Simulation summary

IrWO5 (Amm2) / GGA-PBEsol / average volume per atom: 12.9 Å^3/atom
TaNbO5 (Pm) / DFT-LDA / average volume per atom: 13.5 Å^3/atom
TaNbCN (P3m1) / GGA-PBE / average volume per atom: 10.9 Å^3/atom
SnSi3CGe3 (Amm2), uniaxially strained by +2% along [010] / GGA-PBE / average volume per atom: 19.3 Å^3/atom
tungsten mononitride (I4/mmm), -1.2% (001) biaxial strain / PET-OMAD-S (machine-learned potential) / average volume per atom: 11.3 Å^3/atom [observed: unstrained WN (P-6m2): volume 10.23 Å³/atom (diffraction)]
ordered InAs0.5Sb0.5 (R-3m) / PET-OMat-S (machine-learned potential) / average volume per atom: 26.2 Å^3/atom
PdNiSi2 (P2_1/m), +1.5% (001) biaxial strain / PET-OMat-S (machine-learned potential) / average volume per atom: 13.9 Å^3/atom
Pt3PdSi2 (Amm2) / GGA-PBEsol / average volume per atom: 14.3 Å^3/atom
MnPtNiGa (F-43m) / MACE-MPA-0 (machine-learned potential) / average volume per atom: 13.8 Å^3/atom
ThGeO4 (I41/amd), -1% uniaxial strain along [100] / SevenNet-0 (machine-learned potential) / average volume per atom: 14.6 Å^3/atom [observed: unstrained ThGeO4 (I41/amd): volume 14.24 Å³/atom (diffraction)]
TiCo (Pm-3m), -4.5% biaxial strain in the (001) plane / GGA-PBE (remark: doubtful) / average volume per atom: 12.8 Å^3/atom
rock-salt SnTe (Fm-3m) / DFT-LDA / average volume per atom: 30.1 Å^3/atom [observed: volume 31.55 Å³/atom (diffraction)]
trigonal tellurium (P3_221), uniaxially strained by -0.8% along [11-20] / PET-OMat-S (machine-learned potential) (remark: doubtful: it relaxed to a cell whose proportions differ from the given one's by over 8%) / average volume per atom: 35.1 Å^3/atom [observed: unstrained Te (P3121): volume 33.94 Å³/atom (diffraction)]
lanthanum pyrosilicate (P2_1/m) / r2SCAN+D3(BJ)-ATM / average volume per atom: 14.7 Å^3/atom [observed: La2Si2O7 (P-1): volume 13.17 Å³/atom (diffraction)]
rubidium silver bismuth chloride (P4/mmm), at 4 GPa / GGA-PBE / average volume per atom: 29.1 Å^3/atom
InCuO (Cmme) / SevenNet-l3i5 (machine-learned potential) (remark: doubtful: it relaxed to a cell whose proportions differ from the given one's by over 8%) / average volume per atom: 17.6 Å^3/atom
InGaNAs (P3m1), uniaxially strained by +2.4% along [1-100] / AM05 / average volume per atom: 19.4 Å^3/atom
In2GaPSb2 (P3m1) / PET-OMat-S (machine-learned potential) / average volume per atom: 30.9 Å^3/atom
MgZn2O3 (I-4m2), -0.5% (100) biaxial strain / GGA-PBE / average volume per atom: 12.4 Å^3/atom
W2Mo2GeSi7 (P4mm) / LAK / average volume per atom: 13.7 Å^3/atom
RhNiAl2 (P4/mmm), -1.2% (001) biaxial strain / PET-OMat-S (machine-learned potential) / average volume per atom: 12.7 Å^3/atom
SrCaCu2O4 (P4/mmm) / MACE-MPA-0 (machine-learned potential) / average volume per atom: 12.8 Å^3/atom
Al3As2Sb (P3m1) / PET-OMat-S+D3(BJ) (machine-learned potential) / average volume per atom: 24.8 Å^3/atom
CdZn2S3 (Imm2), -0.5% (100) biaxial strain / Stillinger-Weber (force field) / average volume per atom: 21.2 Å^3/atom
zirconium monosulfide (P4/nmm) / MACE-MPA-0 (machine-learned potential) / average volume per atom: 18.1 Å^3/atom [observed: volume 19.88 Å³/atom (diffraction)]
TaTi3Si4 (Pmmm), uniaxially strained by +0.8% along [100] / PET-OMAD-S (machine-learned potential) / average volume per atom: 14.6 Å^3/atom
CrBC (P-6m2) / DFT-LDA / average volume per atom: 7.0 Å^3/atom
CdZnO2 (Cm), Cm order with 61% unlike pairs / PET-OMAD-S (machine-learned potential) / average volume per atom: 13.8 Å^3/atom
GeSi3O8 (P3), at 3 GPa / r2SCAN meta-GGA / average volume per atom: 15.1 Å^3/atom
LiGaF4 (R-3m) / PET-MAD-S 1.6+D3(BJ) (machine-learned potential) / average volume per atom: 9.9 Å^3/atom
Hf2SeSH4 (P4/mmm) / PET-MAD-S 1.6 (machine-learned potential) / average volume per atom: 19.2 Å^3/atom
CrSeO4 (C2/c) / SevenNet-l3i5 (machine-learned potential) / average volume per atom: 16.7 Å^3/atom